Relaxed structures from a DFT study of C on Se's site in Bi2Se3 (R-3m)

They can include metastable forms and reference structures, such as a clean host or a free molecule. Learned potentials proposed many of the starting structures, and made any amorphous part.

A periodic cell (Bi38CSe56, charge +5, atomic moments summing to 0.6 μB), relaxed in r2SCAN+rVV10:
95
Lattice="-4.1447 9.5717 -9.76 -14.5063 3.5894 0 -4.1447 11.9646 9.76" pbc="T T T"
Se -18.563 13.139 -9.747
Bi -16.413 11.988 -7.91
Bi -12.337 11.923 -7.826
Bi -8.268 11.997 -7.795
Se -14.422 10.724 -6.328
Se -10.325 10.761 -6.283
Se -6.186 10.771 -6.304
Se -16.463 14.387 -6.332
Se -12.449 14.374 -6.3
Se -4.147 7.182 -6.232
Se -8.27 14.382 -6.247
C -4.117 6.521 -4.468
Se -5.761 6.151 -3.672
Se -16.966 9.707 -3.73
Se -10.316 5.922 -3.486
Se -12.358 9.558 -3.505
Se -8.152 9.609 -3.472
Se -10.358 13.183 -3.519
Se -6.196 13.206 -3.488
Se -16.561 16.783 -3.48
Se -12.415 16.77 -3.515
Se -8.298 16.754 -3.5
Se -14.509 13.172 -3.433
Bi -10.24 8.389 -2
Bi -12.373 11.977 -1.957
Bi -8.292 11.985 -1.992
Bi -10.356 15.571 -1.952
Bi -6.224 15.577 -1.978
Bi -12.407 19.129 -1.957
Bi -8.297 19.13 -1.951
Bi -8.451 4.648 -1.894
Bi -14.291 8.285 -1.925
Bi -14.445 15.596 -1.949
Bi -18.619 15.672 -1.949
Bi -16.528 19.163 -1.947
Bi -6.091 8.586 -1.755
Bi -16.514 12.147 -1.762
Bi -4.077 4.653 -1.683
Se -12.48 7.231 -0.17
Se -8.103 7.228 -0.162
Se -14.639 10.823 -0.155
Se -10.313 3.595 -0.053
Se -10.34 10.751 -0.05
Se -18.647 17.802 -0.111
Se -6.191 3.604 -0.024
Se -2.007 3.591 -0.009
Se -4.118 7.176 0.039
Se -6.211 10.793 0.002
Se -12.426 14.347 -0.019
Se -16.557 14.35 -0.023
Se -8.275 14.373 0.016
Se -14.499 17.952 -0.01
Se -10.344 17.952 -0.002
Se -16.585 21.545 -0.015
Se -12.399 21.544 0.034
Se -20.695 21.567 0.015
Bi -8.332 16.568 1.813
Bi -10.571 20.393 1.815
Bi -14.489 5.944 1.935
Bi -10.259 6.011 1.939
Bi -12.432 9.578 1.931
Bi -8.269 9.609 1.909
Bi -10.387 13.112 1.882
Bi -14.494 13.172 1.933
Bi -12.437 16.724 1.874
Bi -18.644 20.336 1.891
Bi -14.552 20.311 1.895
Bi -6.15 6.018 1.966
Bi -16.565 9.575 1.97
Bi -4.123 9.558 1.998
Bi -6.198 13.15 2.006
Bi -16.55 16.766 1.969
Se -10.386 8.393 3.434
Se -10.348 15.507 3.429
Se -6.219 15.558 3.447
Se -12.47 19.151 3.428
Se -14.469 8.365 3.456
Se -6.219 8.393 3.492
Se -12.432 11.94 3.459
Se -16.546 11.962 3.496
Se -8.294 11.95 3.468
Se -14.479 15.545 3.462
Se -18.618 15.556 3.504
Se -16.574 19.132 3.476
Se -14.501 10.731 6.238
Se -16.584 14.299 6.234
Se -18.625 17.91 6.241
Se -10.331 10.768 6.257
Se -6.208 10.765 6.27
Se -12.443 14.327 6.271
Se -8.256 14.357 6.345
Bi -16.618 16.663 7.748
Bi -14.547 13.057 7.777
Bi -10.376 13.146 7.772
Bi -6.166 13.128 7.822

A periodic cell (Bi38CSe56, charge -2), relaxed in r2SCAN+rVV10:
95
Lattice="-4.1447 9.5717 -9.76 -14.5063 3.5894 0 -4.1447 11.9646 9.76" pbc="T T T"
Se -18.646 13.164 -9.752
Bi -6.213 8.382 -7.802
Bi -16.572 11.974 -7.798
Bi -12.458 11.968 -7.81
Bi -8.293 11.972 -7.794
Se -14.521 10.776 -6.253
Se -12.454 14.36 -6.266
Se -8.317 14.368 -6.265
Se -4.15 7.208 -6.237
Se -10.379 10.785 -6.249
Se -6.209 10.763 -6.238
Se -16.603 14.344 -6.246
Se -10.344 6.01 -3.471
Se -6.167 5.967 -3.512
Se -16.641 9.562 -3.514
Se -12.459 9.598 -3.462
Se -8.299 9.639 -3.511
Se -6.276 13.12 -3.516
Se -14.533 13.227 -3.515
Se -10.414 13.178 -3.46
Se -16.539 16.712 -3.515
Se -8.279 16.733 -3.454
Se -12.411 16.768 -3.469
C -4.156 9.577 -2.978
Bi -5.949 8.543 -2.098
Bi -16.866 12.13 -2.102
Bi -18.664 15.239 -2.102
Bi -12.422 4.816 -1.908
Bi -8.238 4.846 -1.924
Bi -4.144 4.786 -1.943
Bi -14.556 8.438 -1.923
Bi -10.318 8.418 -1.921
Bi -12.524 11.994 -1.922
Bi -8.313 11.973 -1.942
Bi -6.199 15.481 -1.92
Bi -14.515 15.559 -1.944
Bi -10.365 15.559 -1.904
Bi -16.602 19.071 -1.926
Bi -12.429 19.149 -1.905
Bi -8.273 19.133 -1.902
Se -10.364 3.587 -0.004
Se -6.227 3.578 0.02
Se -2.076 3.581 0.021
Se -4.153 7.132 0.049
Se -12.452 7.19 -0.004
Se -8.321 7.183 0.032
Se -14.524 10.771 0.049
Se -10.396 10.777 0.014
Se -6.266 10.799 0.05
Se -12.433 14.366 0.035
Se -8.296 14.375 0.039
Se -18.648 17.945 0.048
Se -14.503 17.963 0.033
Se -10.36 17.953 0.029
Se -20.728 21.516 0.012
Se -16.582 21.52 0.013
Se -12.435 21.543 0.022
Se -16.538 14.388 0.061
Bi -10.352 6.017 1.928
Bi -6.236 5.992 1.912
Bi -16.594 9.577 1.925
Bi -12.475 9.585 1.924
Bi -8.313 9.569 1.92
Bi -4.165 9.569 1.917
Bi -6.224 13.149 1.924
Bi -14.53 13.152 1.928
Bi -16.597 16.739 1.928
Bi -18.662 20.299 1.923
Bi -14.495 5.985 1.964
Bi -10.377 13.15 1.96
Bi -12.448 16.744 1.962
Bi -8.284 16.754 1.971
Bi -14.525 20.342 1.96
Se -14.511 8.364 3.517
Se -10.374 8.371 3.501
Se -6.224 8.381 3.485
Se -16.6 11.965 3.496
Se -12.433 11.955 3.515
Se -8.294 11.958 3.501
Se -18.658 15.542 3.498
Se -10.368 15.548 3.515
Se -14.513 15.552 3.507
Se -6.223 15.557 3.516
Se -16.585 19.16 3.516
Se -12.434 19.153 3.514
Se -14.508 10.741 6.292
Se -10.369 10.748 6.301
Se -6.207 10.764 6.297
Se -8.291 14.329 6.29
Se -16.574 14.36 6.299
Se -12.435 14.364 6.305
Se -18.654 17.97 6.3
Bi -10.367 13.148 7.849
Bi -14.5 13.16 7.857
Bi -6.207 13.165 7.851

A periodic cell (Bi38CSe56, charge -1, atomic moments summing to 0.5 μB), relaxed in r2SCAN+rVV10:
95
Lattice="-4.1447 9.5717 -9.76 -14.5063 3.5894 0 -4.1447 11.9646 9.76" pbc="T T T"
Bi -16.578 11.966 -7.835
Bi -12.456 11.96 -7.841
Bi -8.295 11.963 -7.829
Se -4.15 7.2 -6.275
Se -14.517 10.774 -6.288
Se -10.373 10.771 -6.284
Se -6.203 10.752 -6.275
Se -16.62 14.333 -6.275
Se -12.452 14.349 -6.284
Se -8.306 14.354 -6.29
Se -10.35 5.995 -3.504
Se -6.184 5.996 -3.536
Se -16.624 9.585 -3.539
Se -12.442 9.578 -3.495
Se -8.271 9.602 -3.533
Se -6.241 13.113 -3.543
Se -14.549 13.187 -3.541
Se -10.392 13.156 -3.492
Se -16.574 16.704 -3.545
Se -12.438 16.746 -3.5
Se -8.29 16.73 -3.493
C -4.158 9.568 -2.87
Bi -6.051 8.477 -2.063
Bi -16.765 12.066 -2.072
Bi -18.662 15.35 -2.075
Bi -4.146 4.794 -1.957
Bi -8.301 11.962 -1.96
Bi -14.525 15.545 -1.962
Bi -16.605 19.089 -1.953
Bi -12.431 4.801 -1.944
Bi -8.261 4.827 -1.948
Bi -14.536 8.42 -1.947
Bi -10.329 8.391 -1.946
Bi -12.498 11.97 -1.948
Bi -10.369 15.549 -1.939
Bi -6.204 15.502 -1.948
Bi -12.438 19.142 -1.943
Bi -8.288 19.132 -1.944
Se -10.359 3.588 -0.031
Se -6.219 3.58 -0.01
Se -2.081 3.59 -0.016
Se -12.443 7.187 -0.033
Se -8.329 7.166 0.02
Se -4.156 7.157 0.019
Se -14.51 10.764 0.019
Se -10.386 10.774 -0.021
Se -6.245 10.782 0.013
Se -16.576 14.367 0.019
Se -12.445 14.353 -0.007
Se -8.299 14.365 -0.003
Se -14.514 17.944 -0.01
Se -10.366 17.941 -0.009
Se -18.658 17.951 0.013
Se -20.734 21.515 -0.024
Se -16.584 21.517 -0.023
Se -12.436 21.534 -0.016
Bi -14.504 5.975 1.925
Bi -10.356 6.003 1.911
Bi -6.237 5.984 1.905
Bi -16.589 9.572 1.904
Bi -12.47 9.581 1.897
Bi -8.311 9.562 1.91
Bi -4.164 9.567 1.915
Bi -14.53 13.148 1.907
Bi -10.378 13.151 1.927
Bi -6.225 13.152 1.906
Bi -16.601 16.742 1.907
Bi -12.452 16.738 1.924
Bi -8.295 16.745 1.933
Bi -18.661 20.306 1.892
Bi -14.52 20.334 1.919
Bi -10.363 20.335 1.916
Se -14.512 8.363 3.479
Se -10.372 8.369 3.477
Se -6.234 8.372 3.476
Se -16.596 11.957 3.478
Se -12.441 11.959 3.482
Se -8.302 11.96 3.474
Se -10.374 15.549 3.484
Se -18.666 15.551 3.48
Se -14.519 15.551 3.476
Se -6.226 15.557 3.481
Se -12.438 19.141 3.475
Se -16.584 19.151 3.479
Se -14.513 10.747 6.258
Se -10.375 10.751 6.266
Se -6.222 10.765 6.259
Se -16.582 14.354 6.261
Se -12.434 14.366 6.267
Se -8.296 14.354 6.26
Se -18.656 17.966 6.267
Bi -14.505 13.16 7.818
Bi -10.369 13.151 7.815
Bi -6.215 13.165 7.817
Se -4.147 11.961 9.733

A periodic cell (Bi38CSe56, charge +2, atomic moments summing to 1.3 μB), relaxed in r2SCAN+rVV10 with forces of up to 0.10 eV/Å left:
95
Lattice="-4.1447 9.5717 -9.76 -14.5063 3.5894 0 -4.1447 11.9646 9.76" pbc="T T T"
Bi -16.43 12.053 -7.903
Bi -12.4 11.954 -7.771
Bi -8.35 12.052 -7.807
Se -14.517 10.779 -6.282
Se -6.281 10.838 -6.323
Se -16.524 14.413 -6.33
Se -10.367 10.781 -6.225
Se -12.455 14.366 -6.236
Se -8.312 14.376 -6.216
Se -4.148 9.129 -4.651
Se -10.357 6.007 -3.491
Se -6.197 6.027 -3.482
Se -16.649 9.606 -3.479
Se -12.446 9.592 -3.477
Se -8.238 9.605 -3.472
Se -6.194 13.093 -3.478
Se -14.568 13.156 -3.451
Se -10.374 13.162 -3.465
Se -16.589 16.685 -3.463
Se -12.45 16.732 -3.477
Se -8.29 16.726 -3.463
C -4.137 9.463 -2.869
Bi -8.227 4.868 -1.981
Bi -8.291 11.921 -1.977
Bi -4.14 4.77 -1.917
Bi -14.529 8.416 -1.93
Bi -10.365 8.393 -1.928
Bi -16.665 11.993 -1.858
Bi -12.461 11.974 -1.908
Bi -18.642 15.381 -1.942
Bi -14.525 15.523 -1.9
Bi -6.181 15.524 -1.939
Bi -10.389 15.569 -1.927
Bi -16.579 19.085 -1.887
Bi -12.432 19.106 -1.932
Bi -8.298 19.127 -1.921
Bi -6.112 8.429 -1.829
Se -6.279 3.597 0.003
Se -2.087 3.599 0.002
Se -12.438 7.197 -0.028
Se -8.274 7.191 -0.012
Se -14.526 10.759 0.035
Se -10.37 10.779 0.022
Se -6.216 10.767 0.044
Se -18.66 17.894 0.028
Se -14.519 17.944 0.05
Se -10.368 17.948 0.027
Se -20.709 21.515 -0.009
Se -16.578 21.513 0.021
Se -10.462 3.531 0.096
Se -4.163 7.162 0.057
Se -16.587 14.343 0.058
Se -12.434 14.349 0.052
Se -8.29 14.463 0.146
Se -12.348 21.475 0.127
Bi -14.517 6.012 1.875
Bi -10.315 6.067 1.948
Bi -12.455 9.571 1.931
Bi -8.312 16.576 1.884
Bi -12.453 16.732 1.947
Bi -18.667 20.307 1.907
Bi -10.523 20.419 1.876
Bi -6.24 5.992 1.984
Bi -4.148 9.546 2.008
Bi -16.576 9.569 1.985
Bi -8.297 9.583 1.978
Bi -10.411 13.1 1.993
Bi -6.18 13.108 2.024
Bi -14.514 13.156 1.979
Bi -16.585 16.739 1.972
Bi -14.583 20.317 1.991
Se -14.506 8.357 3.502
Se -10.369 8.389 3.528
Se -6.241 8.369 3.542
Se -16.575 11.948 3.546
Se -12.456 11.931 3.543
Se -8.3 11.938 3.545
Se -14.502 15.548 3.532
Se -10.362 15.525 3.505
Se -6.229 15.525 3.503
Se -16.618 19.132 3.536
Se -12.457 19.167 3.502
Se -18.636 15.528 3.566
Se -14.499 10.733 6.281
Se -10.377 10.75 6.307
Se -6.225 10.752 6.285
Se -16.576 14.337 6.281
Se -8.306 14.349 6.292
Se -12.422 14.357 6.28
Se -18.667 17.956 6.262
Bi -14.536 13.104 7.832
Bi -10.42 13.18 7.794
Bi -6.188 13.159 7.822
Bi -16.619 16.76 7.802
Se -18.65 15.564 9.742

A periodic cell (Bi38CSe56, charge +4), relaxed in r2SCAN+rVV10:
95
Lattice="-4.1447 9.5717 -9.76 -14.5063 3.5894 0 -4.1447 11.9646 9.76" pbc="T T T"
Bi -12.362 11.927 -7.816
Bi -16.444 12.026 -7.847
Bi -8.283 12.012 -7.773
Se -4.136 7.199 -6.26
Se -14.444 10.758 -6.312
Se -10.349 10.777 -6.254
Se -6.197 10.774 -6.29
Se -16.552 14.37 -6.306
Se -12.439 14.387 -6.284
Se -8.288 14.399 -6.245
C -4.084 6.554 -4.491
Se -5.748 6.222 -3.724
Se -16.941 9.729 -3.729
Se -10.385 13.186 -3.55
Se -10.316 5.95 -3.497
Se -12.37 9.561 -3.504
Se -8.149 9.622 -3.51
Se -14.574 13.183 -3.48
Se -6.203 13.177 -3.516
Se -16.603 16.747 -3.509
Se -12.445 16.775 -3.544
Se -8.306 16.75 -3.525
Bi -10.219 8.396 -1.981
Bi -5.835 8.732 -1.961
Bi -12.445 11.982 -1.971
Bi -8.316 11.976 -2.037
Bi -14.496 15.583 -1.978
Bi -10.388 15.566 -1.984
Bi -6.225 15.565 -1.98
Bi -16.577 19.127 -1.966
Bi -12.444 19.136 -1.98
Bi -8.312 19.126 -1.97
Bi -14.298 8.306 -1.889
Bi -18.675 15.574 -1.938
Bi -8.448 4.714 -1.837
Bi -16.666 12.18 -1.82
Bi -4.114 4.655 -1.711
Se -12.471 7.232 -0.152
Se -10.321 3.612 -0.067
Se -14.61 10.819 -0.13
Se -10.371 10.785 -0.052
Se -18.65 17.876 -0.073
Se -14.449 3.586 -0.011
Se -6.196 3.6 -0.021
Se -2.053 3.605 -0.037
Se -8.266 7.178 -0.031
Se -4.162 7.216 -0.023
Se -6.227 10.759 -0.039
Se -16.588 14.355 -0.03
Se -12.443 14.361 -0.021
Se -8.301 14.38 0.004
Se -14.52 17.962 -0.008
Se -10.36 17.962 -0.016
Se -16.589 21.545 -0.022
Se -20.708 21.556 -0.016
Se -12.423 21.552 0.027
Bi -8.325 16.586 1.786
Bi -18.658 20.329 1.849
Bi -10.575 20.416 1.793
Bi -14.492 5.941 1.93
Bi -6.198 6.029 1.943
Bi -10.236 6.053 1.916
Bi -12.461 9.62 1.884
Bi -8.306 9.594 1.899
Bi -10.386 13.14 1.901
Bi -14.496 13.178 1.923
Bi -12.444 16.743 1.885
Bi -14.557 20.325 1.904
Bi -16.572 9.593 1.954
Bi -4.146 9.569 1.991
Bi -6.205 13.157 1.98
Bi -16.566 16.787 1.967
Se -14.502 8.391 3.443
Se -10.399 8.419 3.44
Se -6.225 15.545 3.438
Se -10.35 15.551 3.448
Se -12.471 19.167 3.443
Se -6.246 8.396 3.493
Se -16.57 11.97 3.496
Se -12.453 11.958 3.471
Se -8.302 11.967 3.473
Se -18.646 15.56 3.508
Se -14.495 15.556 3.476
Se -16.598 19.144 3.488
Se -14.517 10.736 6.213
Se -10.367 10.767 6.228
Se -6.224 10.76 6.236
Se -16.592 14.313 6.21
Se -18.638 17.931 6.226
Se -12.457 14.363 6.262
Se -8.281 14.366 6.297
Bi -10.412 13.153 7.744
Bi -16.624 16.687 7.734
Bi -14.551 13.074 7.764
Bi -6.187 13.133 7.791

A periodic cell (Bi38CSe56, charge +1, atomic moments summing to 0.7 μB), relaxed in r2SCAN+rVV10:
95
Lattice="-4.1447 9.5717 -9.76 -14.5063 3.5894 0 -4.1447 11.9646 9.76" pbc="T T T"
Bi -16.448 12.057 -7.853
Bi -6.326 8.457 -7.826
Bi -12.414 11.957 -7.792
Bi -8.357 12.047 -7.835
Se -14.505 10.799 -6.279
Se -6.299 10.856 -6.341
Se -16.509 14.425 -6.349
Se -12.451 14.364 -6.255
Se -10.361 10.785 -6.248
Se -8.311 14.376 -6.241
Se -4.134 9.335 -4.749
Se -10.357 6.015 -3.479
Se -6.172 6.02 -3.507
Se -16.653 9.606 -3.493
Se -12.44 9.598 -3.467
Se -8.236 9.613 -3.474
Se -6.202 13.08 -3.469
Se -14.569 13.161 -3.452
Se -16.589 16.667 -3.461
Se -12.444 16.724 -3.457
Se -10.372 13.164 -3.439
Se -8.281 16.725 -3.44
C -4.142 9.47 -2.897
Bi -8.23 4.864 -1.964
Bi -8.282 11.918 -1.961
Bi -18.65 15.32 -1.959
Bi -12.459 4.795 -1.938
Bi -4.142 4.761 -1.93
Bi -14.531 8.426 -1.928
Bi -10.34 8.397 -1.922
Bi -6.048 8.413 -1.89
Bi -16.723 11.984 -1.906
Bi -12.477 11.971 -1.901
Bi -14.534 15.515 -1.899
Bi -6.174 15.512 -1.916
Bi -10.384 15.57 -1.902
Bi -16.585 19.062 -1.882
Bi -12.43 19.105 -1.905
Bi -8.285 19.124 -1.896
Se -14.497 3.601 -0.008
Se -6.277 3.605 -0.02
Se -2.076 3.603 -0.004
Se -12.443 7.203 -0.033
Se -8.278 7.188 -0.014
Se -14.51 10.754 0.049
Se -10.371 10.778 0.025
Se -10.358 17.955 0.039
Se -20.705 21.515 0.001
Se -16.571 21.506 0.022
Se -10.441 3.529 0.063
Se -4.155 7.157 0.057
Se -6.217 10.767 0.055
Se -16.583 14.338 0.069
Se -12.429 14.354 0.06
Se -18.656 17.925 0.064
Se -14.509 17.94 0.055
Se -12.336 21.464 0.118
Se -8.284 14.47 0.155
Bi -14.506 6.025 1.86
Bi -10.289 6.07 1.909
Bi -12.452 9.581 1.918
Bi -8.294 16.603 1.894
Bi -12.442 16.735 1.943
Bi -18.659 20.296 1.902
Bi -6.239 5.994 1.967
Bi -16.561 9.571 1.971
Bi -8.295 9.574 1.961
Bi -4.151 9.553 1.989
Bi -14.51 13.146 1.962
Bi -10.396 13.104 1.989
Bi -6.176 13.109 1.998
Bi -16.579 16.737 1.959
Bi -14.561 20.319 1.975
Se -14.499 8.352 3.499
Se -10.36 8.378 3.513
Se -6.237 8.364 3.533
Se -16.577 11.948 3.531
Se -12.442 11.932 3.54
Se -8.289 11.93 3.532
Se -14.493 15.543 3.519
Se -10.353 15.529 3.497
Se -6.224 15.531 3.499
Se -16.601 19.138 3.527
Se -12.439 19.172 3.5
Se -18.633 15.528 3.555
Se -14.497 10.72 6.299
Se -10.375 10.736 6.326
Se -6.218 10.747 6.311
Se -16.568 14.334 6.302
Se -12.414 14.344 6.303
Se -8.295 14.334 6.298
Se -18.663 17.962 6.282
Bi -10.398 13.161 7.823
Bi -6.183 13.154 7.846
Bi -14.523 13.111 7.855

A periodic cell (Bi38CSe56, charge +3, atomic moments summing to 0.6 μB), relaxed in r2SCAN+rVV10:
95
Lattice="-4.1447 9.5717 -9.76 -14.5063 3.5894 0 -4.1447 11.9646 9.76" pbc="T T T"
Bi -16.66 11.819 -7.894
Bi -8.466 12.025 -7.929
Bi -12.546 11.956 -7.826
Se -4.16 7.058 -6.317
Se -14.581 10.751 -6.315
Se -10.394 10.778 -6.316
Se -12.507 14.401 -6.301
Se -8.331 14.376 -6.285
Se -5.761 10.678 -6.041
Se -16.939 14.175 -5.97
C -18.614 14.452 -5.175
Se -12.443 9.569 -3.588
Se -6.289 13.246 -3.621
Se -16.494 16.869 -3.629
Se -10.352 5.934 -3.546
Se -6.243 5.948 -3.467
Se -8.288 9.514 -3.482
Se -16.581 9.555 -3.514
Se -14.514 13.148 -3.473
Se -10.347 13.172 -3.533
Se -8.282 16.729 -3.517
Se -12.459 16.752 -3.505
Bi -18.625 15.305 -2.994
Bi -14.506 8.322 -2.071
Bi -8.385 4.706 -2.012
Bi -4.163 4.777 -2.008
Bi -10.414 8.393 -2.046
Bi -12.39 11.985 -1.991
Bi -10.363 15.538 -1.999
Bi -12.461 19.138 -1.962
Bi -8.311 19.126 -2.011
Bi -8.282 11.94 -1.899
Bi -6.185 15.535 -1.923
Bi -14.508 15.554 -1.911
Bi -16.625 19.158 -1.885
Bi -6.373 8.274 -1.783
Bi -16.451 11.915 -1.831
Se -8.304 7.167 -0.055
Se -6.227 10.745 -0.066
Se -14.617 10.791 -0.149
Se -10.359 10.757 -0.096
Se -16.6 14.34 -0.054
Se -12.455 14.348 -0.066
Se -8.303 14.319 -0.063
Se -18.661 17.923 -0.05
Se -10.376 3.615 -0.004
Se -2.043 3.567 0
Se -4.186 7.14 -0.004
Se -12.441 7.175 -0.042
Se -14.506 17.945 -0.03
Se -10.357 17.97 0.013
Se -20.754 21.543 -0.001
Se -16.584 21.543 -0.013
Se -12.417 21.55 -0.016
Se -6.149 3.549 0.085
Bi -14.514 6.1 1.598
Bi -8.21 9.667 1.848
Bi -14.571 13.218 1.848
Bi -18.652 20.246 1.847
Bi -10.323 20.201 1.845
Bi -10.373 6.047 1.942
Bi -16.632 9.602 1.936
Bi -4.132 9.6 1.878
Bi -10.387 13.147 1.905
Bi -6.197 13.145 1.869
Bi -8.308 16.636 1.902
Bi -16.599 16.737 1.861
Bi -12.459 16.728 1.899
Bi -14.514 20.33 1.895
Bi -6.217 6.035 1.97
Bi -12.393 9.606 1.966
Se -14.497 8.382 3.376
Se -10.36 8.413 3.441
Se -8.289 11.981 3.44
Se -14.535 15.545 3.44
Se -6.213 15.5 3.444
Se -18.65 15.554 3.447
Se -16.574 19.112 3.433
Se -12.41 19.126 3.435
Se -6.222 8.43 3.46
Se -16.597 11.984 3.452
Se -12.452 11.968 3.45
Se -10.391 15.513 3.465
Se -6.237 10.757 6.217
Se -16.584 14.33 6.227
Se -12.456 14.308 6.243
Se -8.311 14.341 6.234
Se -18.651 17.899 6.186
Se -14.511 10.774 6.272
Se -10.384 10.76 6.267
Bi -14.523 13.147 7.821
Bi -10.354 13.112 7.805
Bi -6.239 13.119 7.76
Bi -16.612 16.697 7.767
Se -18.653 15.558 9.698

A periodic cell (Bi38CSe56, charge +6), relaxed in r2SCAN+rVV10:
95
Lattice="-4.1447 9.5717 -9.76 -14.5063 3.5894 0 -4.1447 11.9646 9.76" pbc="T T T"
Bi -16.455 11.961 -7.949
Bi -12.354 11.922 -7.828
Bi -8.295 11.99 -7.793
Se -4.15 7.196 -6.273
Se -14.454 10.729 -6.32
Se -10.349 10.762 -6.262
Se -6.204 10.762 -6.295
Se -16.536 14.343 -6.31
Se -12.463 14.345 -6.255
Se -8.291 14.377 -6.227
C -4.092 6.478 -4.534
Se -5.75 6.092 -3.795
Se -16.954 9.663 -3.789
Se -12.419 9.547 -3.552
Se -10.361 13.176 -3.562
Se -8.325 16.754 -3.551
Se -10.357 5.907 -3.533
Se -8.221 9.581 -3.503
Se -14.521 13.159 -3.457
Se -6.226 13.215 -3.541
Se -16.56 16.8 -3.526
Se -12.435 16.763 -3.545
Bi -10.352 8.38 -2.046
Bi -12.371 11.973 -1.987
Bi -8.328 11.963 -2.015
Bi -14.465 15.599 -1.955
Bi -10.38 15.563 -1.976
Bi -6.259 15.588 -2.03
Bi -18.637 15.767 -1.969
Bi -12.438 19.125 -1.982
Bi -8.326 19.128 -1.984
Bi -16.54 19.183 -1.981
Bi -8.474 4.627 -1.938
Bi -14.332 8.229 -1.914
Bi -4.117 4.653 -1.72
Bi -16.406 12.095 -1.672
Bi -6.328 8.482 -1.643
Se -12.485 7.215 -0.163
Se -10.318 3.619 -0.069
Se -8.196 7.208 -0.137
Se -10.359 10.743 -0.064
Se -14.594 10.796 -0.121
Se -18.655 17.798 -0.15
Se -6.208 3.598 -0.026
Se -2.043 3.589 -0.026
Se -4.157 7.16 0.039
Se -6.233 10.748 -0.034
Se -16.572 14.336 -0.036
Se -12.442 14.336 -0.029
Se -8.288 14.357 -0.011
Se -14.524 17.946 -0.017
Se -10.369 17.941 -0.019
Se -16.598 21.536 -0.024
Se -12.435 21.543 0.024
Se -20.707 21.55 -0.013
Se -22.733 25.092 0.002
Bi -8.335 16.559 1.78
Bi -10.594 20.398 1.797
Bi -14.524 5.944 1.919
Bi -8.28 9.616 1.944
Bi -10.393 13.121 1.87
Bi -12.439 16.74 1.873
Bi -14.563 20.315 1.904
Bi -18.646 20.365 1.907
Bi -10.328 5.966 2.048
Bi -6.162 6.005 1.974
Bi -4.128 9.546 2.005
Bi -16.587 9.571 1.988
Bi -12.405 9.562 1.978
Bi -6.206 13.142 2.009
Bi -14.49 13.181 1.964
Bi -16.548 16.764 1.987
Se -10.351 15.515 3.426
Se -6.229 15.537 3.442
Se -12.482 19.148 3.446
Se -14.482 8.355 3.469
Se -10.38 8.385 3.506
Se -6.238 8.387 3.508
Se -12.429 11.939 3.483
Se -16.564 11.96 3.517
Se -8.299 11.959 3.486
Se -18.638 15.547 3.514
Se -14.495 15.547 3.49
Se -16.601 19.126 3.495
Se -14.513 10.74 6.199
Se -10.346 10.778 6.215
Se -6.231 10.754 6.226
Se -16.604 14.293 6.2
Se -12.466 14.315 6.223
Se -18.65 17.896 6.206
Se -8.277 14.349 6.3
Bi -16.639 16.653 7.733
Bi -14.57 13.058 7.76
Bi -6.206 13.115 7.787
Bi -10.402 13.151 7.753

A periodic cell (Bi38CSe56, charge +5, atomic moments summing to 0.6 μB), relaxed in r2SCAN+rVV10:
95
Lattice="-4.1447 9.5717 -9.76 -14.5063 3.5894 0 -4.1447 11.9646 9.76" pbc="T T T"
Se -18.557 13.138 -9.742
Bi -16.457 11.968 -7.88
Bi -12.339 11.93 -7.819
Bi -8.273 11.991 -7.773
Se -14.433 10.735 -6.286
Se -6.172 10.775 -6.267
Se -16.502 14.387 -6.313
Se -12.449 14.366 -6.258
Se -4.107 7.175 -6.243
Se -10.332 10.773 -6.246
Se -8.28 14.394 -6.226
C -4.048 6.591 -4.436
Se -5.742 6.17 -3.713
Se -16.9 9.714 -3.673
Se -10.331 5.913 -3.532
Se -12.39 9.547 -3.543
Se -8.204 9.597 -3.513
Se -14.514 13.169 -3.479
Se -10.347 13.18 -3.545
Se -6.202 13.203 -3.519
Se -16.565 16.781 -3.511
Se -12.431 16.755 -3.528
Se -8.304 16.762 -3.543
Bi -10.306 8.385 -2.04
Bi -12.374 11.972 -1.987
Bi -8.297 11.971 -1.978
Bi -10.367 15.562 -1.964
Bi -6.247 15.586 -2.01
Bi -12.422 19.114 -1.966
Bi -8.3 19.131 -1.971
Bi -16.532 19.172 -1.978
Bi -8.434 4.64 -1.932
Bi -14.321 8.232 -1.917
Bi -14.479 15.583 -1.933
Bi -18.632 15.739 -1.916
Bi -6.218 8.461 -1.799
Bi -16.473 12.057 -1.797
Bi -4.101 4.66 -1.712
Se -12.466 7.226 -0.157
Se -8.095 7.244 -0.207
Se -14.647 10.822 -0.178
Se -10.282 3.624 -0.076
Se -10.36 10.749 -0.065
Se -18.638 17.809 -0.131
Se -6.187 3.591 -0.005
Se -2.025 3.59 -0.018
Se -4.144 7.163 0.04
Se -6.226 10.786 0.009
Se -12.425 14.344 -0.023
Se -16.556 14.363 0.008
Se -8.266 14.37 0.001
Se -14.501 17.956 -0.003
Se -10.341 17.957 -0.007
Se -16.57 21.536 -0.011
Se -12.396 21.541 0.049
Se -20.681 21.559 0.003
Bi -8.285 16.598 1.835
Bi -10.539 20.41 1.825
Bi -14.508 5.967 1.919
Bi -8.241 9.632 1.912
Bi -10.368 13.143 1.89
Bi -14.492 13.188 1.948
Bi -12.407 16.746 1.892
Bi -14.539 20.312 1.926
Bi -10.299 5.989 2.029
Bi -6.144 6.028 1.961
Bi -16.573 9.593 1.983
Bi -12.392 9.584 1.977
Bi -4.114 9.581 1.981
Bi -6.191 13.141 1.991
Bi -16.535 16.739 1.981
Bi -18.628 20.361 1.953
Se -14.472 8.371 3.476
Se -10.378 8.4 3.491
Se -6.226 8.406 3.501
Se -16.559 11.974 3.516
Se -12.412 11.95 3.49
Se -8.279 11.956 3.488
Se -14.473 15.543 3.499
Se -10.33 15.526 3.459
Se -18.626 15.551 3.528
Se -6.201 15.557 3.483
Se -16.573 19.131 3.51
Se -12.444 19.151 3.464
Se -14.5 10.742 6.207
Se -6.21 10.748 6.234
Se -10.333 10.77 6.221
Se -16.573 14.3 6.207
Se -12.433 14.308 6.232
Se -18.627 17.89 6.21
Se -8.253 14.348 6.305
Bi -16.606 16.66 7.74
Bi -14.539 13.064 7.774
Bi -10.378 13.141 7.765
Bi -6.184 13.111 7.793
